Sr5As3 in P63/mcm by HSE06 → density of states within about 0.4 eV of the Fermi level 0.204 states/eV per atom
InGa2Al2P5 in I-4m2, (100) facet, 5.9 Å film by HSE06 → calculated smallest direct gap 1.239 eV
Zr3TiSb2As2 in P3m1, Hf substitutional on Zr (site 2 of 3), 1 in 12 by r²SCAN → substitution energy 0.43 eV
Pt2Ni5 in I4/mmm by GGA-PBEsol → lowest optical phonon at the zone centre (negative if imaginary) 74.76 cm⁻¹
Sn3Ge5Se5Te3 in Pm, neutral Sn vacancy (next to 3 Se), 32-atom cell, from the pure elements by PET-MAD-S 1.6 (machine-learned potential) (remark: doubtful: it includes the strain energy of another functional's geometry) → formation energy 1.60 eV
FrZnBi in P-6m2, (11-20) facet, 7.0 Å film by r²SCAN → surface energy 0.25 J/m2
Ba3In2Ge4 in C2/m, (110) facet, 8.4 Å film by r²SCAN → surface energy 0.61 J/m2
Co5Pd3 in R3m by MACE-MPA-0 (machine-learned potential) → shear modulus (Hill average) 77.05 GPa, Young's modulus (Hill average) 202.2 GPa, elastic constant C11 309.8 GPa, elastic constant C12 133.2 GPa, elastic constant C13 98.80 GPa, elastic constant C33 332.6 GPa
SrPd2GeP in I4mm, neutral P on the Pd site, 25-atom cell by r²SCAN → mean outward shift of the defect site's first shell of neighbours 0.170 Å, largest shift of a host atom 0.377 Å
Sc2Pt5Zn, (100) film, about 8 Å thick (on the ordered crystal's own axes), with Ir for the outermost Pt by MVS → work function 3.91 eV
Zr4S7Se in Cm, sheet, 3 layers by TASK → mean electron effective mass 0.54 m_e
LaRhGa3 in I4mm by r²SCAN → lattice constant a 4.336 Å, lattice constant c 10.51 Å, density 7.579 g/cm³, mean distance to the nearest neighbour 2.616 Å, shortest distance between two atoms 2.444 Å
Ga5Al3N6As2 in P3m1, neutral As vacancy (next to 4 Ga), 48-atom cell, from the pure elements by SevenNet-l3i5 (machine-learned potential) (remark: doubtful: it relaxed to a cell whose proportions differ from the given one's by over 8%) → formation energy -0.11 eV
Al2SiSe in I-42d, (110) surface, 4.0 Å film by MS-PBEl → electron affinity 3.71 eV
ScAgSe2 in P-3m1 by LDA → volume 20.4 Å³/atom
Nb2Pd9Zn in P4/mmm, neutral Pd on the Nb site, 24-atom cell, from the pure elements by HSE06 (remark: doubtful: it includes the strain energy of another functional's geometry) → formation energy 1.65 eV
BaZnO2 in Pna21, (100) facet, 12.6 Å film by GGA-PBEsol → electron affinity 1.07 eV
BaPd5 in P6/mmm by GGA-PBEsol → density of states within about 0.4 eV of the Fermi level 0.865 states/eV per atom
Al4Se5S in Cm by HSE06 → volume 24.9 Å³/atom
GaAl4As2Sb3 in I-4m2 by LDA (remark: doubtful: it includes the strain energy of another functional's geometry) → formation energy -0.20 eV/atom
CaPS3 in P21/c by HSE06 → lattice constant a 6.599 Å, lattice constant b 7.328 Å, lattice constant c 11.16 Å; vs experiment: a = 6.532, b = 7.281, c = 11.101 Å (on the paper's own axes)
SrNi2ZnF8 in Cmmm, O substitutional on F (next to 2 Ni and 1 Zn), 1 in 32 by PBEsol+DMFT → largest lasting moment of a d shell in the paramagnet 1.940 μB, largest instantaneous moment of a d shell 1.955 μB
Fe5Co3 in P4/mmm, neutral Co vacancy (site 1 of 2), 32-atom cell, Fe-rich by GGA-PBEsol → formation energy 1.83 eV
Li4Pt3Si in R32, Al substituting for Si, 1 in 4 by GGA-PBEsol → density of states within about 0.4 eV of the Fermi level 0.259 states/eV per atom